{"formula": "tetragonal ordered Na0.5Li0.5ScTe2", "sg": "P4/mmm", "xc": "AM05", "average volume per atom [Å^3/atom]": 25.9}
{"formula": "Mn2CoO3", "sg": "Immm", "case": "-0.8% biaxial strain in the (001) plane", "xc": "PBEsol", "average volume per atom [Å^3/atom]": 9.6}
{"formula": "tetragonal MnCoPt", "sg": "I4mm", "xc": "SevenNet-0 (machine-learned potential)", "remark": "doubtful: it relaxed to a cell whose proportions differ from the given one's by over 8%", "average volume per atom [Å^3/atom]": 13.3}
{"formula": "TaWCrN3", "sg": "P3m1", "xc": "r2SCAN", "average volume per atom [Å^3/atom]": 10.1}
{"formula": "trigonal TaMoS2Se2", "sg": "P3m1", "xc": "PBE+D3(BJ)", "average volume per atom [Å^3/atom]": 19.3}
{"formula": "α-cristobalite SiO2", "xc": "SevenNet-0 (machine-learned potential)", "average volume per atom [Å^3/atom]": 15.4, "measured": "volume = 14.40 Å³/atom (338 K, diffraction)"}
{"formula": "orthorhombic Nb3Ni4C7", "sg": "Cmcm", "xc": "PBE", "average volume per atom [Å^3/atom]": 9.6}
{"formula": "Pb4S3Se", "sg": "R-3m", "xc": "PET-MAD-S 1.6 (machine-learned potential)", "average volume per atom [Å^3/atom]": 27.5}